DFT results

crystal & space group & functional & result & observed \\
\hline
Mg₅Pd₈Pt₁₁ & P4/mmm, tetragonal & r2SCAN & density 14.24 g/cm³; energy above competing phases 19 meV/atom; cohesive energy 4.80 eV/atom; states at Fermi level 0.83 per eV per atom & - \\
TaON & Pca2₁, orthorhombic & r2SCAN & volume 10.4 Å³ per atom & TaON (P21/c): volume = 10.76 Å³/atom (diffraction) \\
P-AuBr & - & HSE06+D3 & volume 26.9 Å³ per atom & volume = 28.02 Å³/atom (diffraction) \\
Sb₂Br₉ & P3̄m1, trigonal & r²SCAN+rVV10 & formation energy -0.36 eV per atom & - \\
NaAlBr4 & P212121 & r²SCAN+rVV10 & formation energy -1.46 eV per atom & - \\
Ca₂Cu & Pnma, orthorhombic & r²SCAN, from the optical spectrum & plasma energy of the free electrons 3.45 eV & - \\
Hg₃SnF₆ & P1̄, triclinic & rev-vdW-DF2 & volume 19.9 Å³ per atom & - \\
RaHfS3 & Pnma & HSE06 & calculated band gap 1.81 eV & - \\
alpha-cristobalite AlPO₄ & - & r2SCAN & electronic permittivity 2.15; lowest optical vibration at Γ 49 cm⁻¹; highest vibration at Γ, with the longitudinal shift 1259 cm⁻¹ & AlPO4 (P3221): electronic permittivity = 2.35 (along c, optical value quoted from Weber's handbook) \\
LiPd₂As & Fm3̄m, cubic & r2SCAN & formation energy -0.50 eV per atom & - \\
Li₂PbGeS₄ & I4̄2m, tetragonal & r2SCAN & density 4.18 g/cm³; energy above competing phases -14 meV/atom; cohesive energy 3.66 eV/atom & density = 4.244 g/cm³ (tetragonal, 173 K, calculated from X-ray cell) \\
NaSn₅ & Pmmm, orthorhombic & r2SCAN & formation energy 0.00 eV per atom & - \\